DFT-LDA run on rhombohedral CdMgSSe in R3m, [0001] axis strained uniaxially by -1.2% finished: calculated smallest direct gap = 1.433 eV
DFT (PBEsol) run on Sc2SSe2, sheet finished: calculated smallest direct gap = 1.784 eV
PBEsol+D3(BJ) run on bismuth sulfide, sheet, biaxial in-plane strain ε = -2% finished: calculated smallest direct gap = 1.410 eV
r2SCAN0 run on 2H-tungsten diselenide in P63/mmc, +1% isotropic strain within the (0001) plane finished: calculated smallest direct gap = 2.805 eV [experiment: unstrained WSe2 (2H, P63/mmc): smallest direct gap = 1.73 eV]
DFT-LDA run on orthorhombic PZT 50/50 in Pmm2, [001] axis strained uniaxially by -1% finished: calculated smallest direct gap = 2.285 eV
PBE+D3(BJ)+SOC run on orthorhombic AlInAsP in Pmm2 finished: calculated smallest direct gap = 1.088 eV
r2SCAN+D4 run on orthorhombic Al2TlKF8 in Cmmm, +2% isotropic strain within the (001) plane finished: calculated smallest direct gap = 6.517 eV
HSE06@PBE run on h-boron nitride in P63/mmc finished: calculated smallest direct gap = 4.843 eV [experiment: BN (hexagonal (layered), P63/mmc): smallest direct gap = 6.42 eV (film, 300 K, photocurrent excitation spectroscopy)]
DFT (PBEsol) run on trigonal PtNa2C2 in P-3m1 finished: calculated smallest direct gap = 0.336 eV
GW (G0W0@PBE) run on monoclinic ordered Sn0.5Ge0.5Te in Cm (remark: doubtful: the step to a band edge, which was taken from another method's bands, may not hold here) finished: calculated smallest direct gap = 0.301 eV
PBE+D3(BJ) run on InTe in P63/mmc, +1.6% uniaxial strain along [11-20] finished: calculated smallest direct gap = 0.209 eV [experiment: InTe (P63/mmc): band gap = 1.8 eV (film, 2 layers, scanning tunnelling spectroscopy)]
DFT-LDA run on tetragonal GaAlSc4N6 in P4/nmm, under biaxial strain of +1.5% in the (100) plane, other dimensions fixed finished: calculated smallest direct gap = 0.183 eV